We ran HSE06 on Rb2LiBP2 [C2/m] and found that its calculated least direct gap is 2.49 eV and its calculated band gap with spin-orbit coupling is 2.39 eV.
When NaBr·H2O [Pmma] is calculated with HSE06, the calculated least direct gap is 5.66 eV and the calculated band gap with spin-orbit coupling is 5.53 eV.
When CaMg2N2 [P-3m1] is calculated with GW (G0W0@r2SCAN), the calculated least direct gap is 3.77 eV, the quasiparticle weight at valence top is 0.76 and the quasiparticle weight at conduction bottom is 0.81. Measurements on CaMg2N2 (P-3m1) find a band gap of 3.25 eV (powder, optical reflectance).
We ran HSE06 on Ca3Fe4Mo6O24 [P-1] and found that its calculated least direct gap is 1.75 eV.
When MnSn4Te5 [I4] is calculated with HSE06, the calculated least direct gap is 0.60 eV and the calculated band gap with spin-orbit coupling is 0.37 eV.
We ran HSE06 on RbBF4 [Cmcm] and found that its calculated least direct gap is 9.79 eV and its calculated band gap with spin-orbit coupling is 9.76 eV.
When C4H7Cl3O [P21/c] is calculated with HSE06, the calculated least direct gap is 5.35 eV and the calculated band gap with spin-orbit coupling is 5.21 eV.
We ran HSE06 on PtF6 [Pnma] and found that its calculated least direct gap is 1.02 eV.
We ran HSE06 on RbCu2I3 [Cmcm] and found that its calculated least direct gap is 3.59 eV, its calculated band gap with spin-orbit coupling is 3.38 eV and its calculated least direct gap with spin-orbit coupling is 3.38 eV.
We ran HSE06 on ordered Na1.5Li0.5BeF4 [P21/c] and found that its calculated least direct gap is 9.59 eV and its calculated band gap with spin-orbit coupling is 9.58 eV.
We ran GW (G0W0@r2SCAN) on Ba2ZnMoO6 [Fm-3m] and found that its calculated least direct gap is 3.89 eV, its quasiparticle weight at valence top is 0.73, its quasiparticle weight at conduction bottom is 0.78, its calculated band gap with spin-orbit coupling is 3.83 eV and its calculated least direct gap with spin-orbit coupling is 3.89 eV.
We ran r2SCAN+rVV10 on TlS2O6F2 [P-3] and found that its calculated least direct gap is 0.63 eV and its calculated band gap with spin-orbit coupling is 0.56 eV.
When Ca2MnPaO6 [P21/c] is calculated with r2SCAN+U, the calculated least direct gap is 2.19 eV and the calculated band gap with spin-orbit coupling is 2.00 eV.
We ran HSE06 on Sr3NiTc2O9 [P-3m1] and found that its calculated least direct gap is 1.16 eV.
When Fe3(PO4)2(OH)3 [Pbcn] is calculated with HSE06, the calculated least direct gap is 3.51 eV.
We ran HSE06 on Ag2ScF5 [Pnma] and found that its calculated least direct gap is 3.82 eV, its calculated band gap with spin-orbit coupling is 3.71 eV and its calculated least direct gap with spin-orbit coupling is 3.71 eV.